Benchmark for PdC6N2H18Cl2 (C2/m)

Volume
- calculated, rVV10: 9.352 Å³/atom
- calculated, r²SCAN+rVV10: 9.235 Å³/atom
- expt.: 9.79 Å³/atom (diffraction)